Simulation summary

ZnC$_{4}$H$_{4}$SeS$_{3}$ (P1) | r²SCAN | calculated smallest valence-to-conduction band gap at the same k-point: 2.417 eV
CLYC (caesium lithium yttrium chloride) | GGA-PBEsol | calculated smallest valence-to-conduction band gap at the same k-point: 4.849 eV; vs experiment: band gap = 7.5 eV (estimate from optical spectroscopy)
TlGa3Al2Sb6 (P3m1) | HISS | calculated smallest valence-to-conduction band gap at the same k-point: 0.476 eV | m$_{h}$* (harmonic average over directions): 0.143 m_e
CdHgZnS$_{3}$ (Cm) | DD-r2SCANH | calculated smallest valence-to-conduction band gap at the same k-point: 2.005 eV
Cd$_{5}$HgZn$_{2}$Se$_{8}$ (P3m1) | DD-PBE0 | calculated smallest valence-to-conduction band gap at the same k-point: 1.071 eV
InGaSTe (Pm), -1% biaxial strain in the (001) plane | HSE | calculated smallest valence-to-conduction band gap at the same k-point: 1.802 eV
Hg$_{2}$Be$_{3}$S$_{5}$ (R3m) | GW (G0W0 from r2SCAN) | calculated smallest valence-to-conduction band gap at the same k-point: 1.956 eV
pyrite-type tin(IV) oxide, +1.5% shear strain between [110] and [001] | HSE | calculated smallest valence-to-conduction band gap at the same k-point: 2.742 eV | strain energy per atom: 0.971 meV/atom | shear stress: 1.890 GPa; vs experiment: unstrained SnO2 (P42/mnm): band gap = 3.6 eV (bulk)
AuAgBr$_{6}$ (R$\bar{3}$) | r²SCAN | calculated smallest valence-to-conduction band gap at the same k-point: 0.302 eV
CsSrBiBr$_{6}$ (P312) | optPBE-vdW | calculated smallest valence-to-conduction band gap at the same k-point: 3.431 eV
RbAgPbF$_{6}$ (P312), on the lattice of CsAgPbF6 | HSE | calculated smallest valence-to-conduction band gap at the same k-point: 3.484 eV
CdSnGeZnO$_{4}$ (Pm) | HSE | calculated smallest valence-to-conduction band gap at the same k-point: 1.931 eV
Cs$_{5}$AgCl$_{4}$ (I4/mmm) | r2SCAN+SOC | calculated smallest valence-to-conduction band gap at the same k-point: 1.673 eV
silver(I) cyanide (AgCN) (P6mm) | HSE06+D3(BJ) | calculated smallest valence-to-conduction band gap at the same k-point: 3.442 eV | m$_{h}$* (harmonic average over directions): 1.163 m_e
AuBiO$_{4}$ (I$\bar{4}$) | SCAN | calculated smallest valence-to-conduction band gap at the same k-point: 1.330 eV
PbCdSSe (R3m) | OFR2 | calculated smallest valence-to-conduction band gap at the same k-point: 1.090 eV